DFT-r2SCAN gives MgP₄ (P2₁/c, monoclinic) a modulus of elasticity in shear of 42 GPa and a Young's modulus E of 103 GPa.
r²SCAN+rVV10 gives the (111) TeCl surface (C2/m, monoclinic) a specific surface energy of 0.21 J/m^2.
DFT-HSE06 predicts that MgFeCr₄O₈ (F-43m, cubic) has an E_f of -2.37 eV/atom.
DFT-r2SCAN predicts that ScIr₃Si₇ (R-3c, rhombohedral) has an average volume per atom of 14.8 Å^3/atom. In the lab, it shows a volume of 14.70 Å³/atom (diffraction).
DFT-r2SCAN predicts that AlV₃O₉ (C2/c, monoclinic) has an E_f of -2.65 eV/atom.
r²SCAN+rVV10 gives the (011) LiPbCl₃ surface (Cmcm, orthorhombic) a specific surface energy of 0.35 J/m^2.
r²SCAN+U gives Co₂As₂O₅ (P-1, triclinic) an E_f of -1.35 eV/atom.
harmonic phonons (r²SCAN+U, with PBEsol+U's Born charges) predicts that Al₃CrO₆ (R3, rhombohedral) has a minimum Γ-point optical phonon frequency using r2SCAN with a Hubbard U correction (imaginary modes negative) of 291 cm-1, a highest zone-centre mode frequency from r²SCAN+U, neglecting LO–TO splitting of 741 cm-1, a minimum phonon frequency over cell-doubling q-points calculated with r2SCAN+U (negative values indicate imaginary modes) of 196 cm-1, a lowest phonon frequency ω_min in r2SCAN+U (negative if imaginary, otherwise set to 0) of 0 cm-1, a phonon ω_max (r2SCAN+U) of 831 cm-1 and an average phonon frequency (r2SCAN+U) of 480 cm-1.
DFT-r2SCAN gives Fe₇Ni₅ (C2/m, monoclinic) a bulk modulus of 189 GPa.
DFT-HSE06 gives Na₂MnTiS₄ (P2/m, monoclinic) a maximum local moment m_max of 4.40 μB, a magnetization of 0.00 T and an energy gain of the FM state over the most stable alternative spin configuration of -7 meV per magnetic atom.
DFT-r2SCAN predicts that Hf3ZnO (Pm-3m) has a bulk modulus of 149 GPa.
DFT-r2SCAN gives SrMg₅Hg₂ (Immm, orthorhombic) an average volume per atom of 25.0 Å^3/atom.
DFT-HSE06 predicts that Nb₂SbO₆F (Imma, orthorhombic) has a theoretical Eg (direct) of 3.36 eV and a theoretical band gap with SOC of 3.04 eV.
derived from the RPA on the spins' coupling (on r²SCAN+U's orbitals) predicts that Mg₂MnF₆ (P-31m, trigonal) (remark: too small to rank the orders) has an energy gain of the best antiparallel spin arrangement over parallel alignment in the random phase approximation of 0.0 meV per magnetic atom.
r²SCAN+U predicts that SrMgFe₄O₇ (Cc, monoclinic) has a maximum local moment m_max of 3.69 μB, a magnetization of 0.00 T and an energy gain of the FM state over the most stable alternative spin configuration of -87 meV per magnetic atom.
DFT-r2SCAN predicts that Hg₂BeTe₃ (Cmc2₁, orthorhombic) has an average volume per atom of 30.4 Å^3/atom.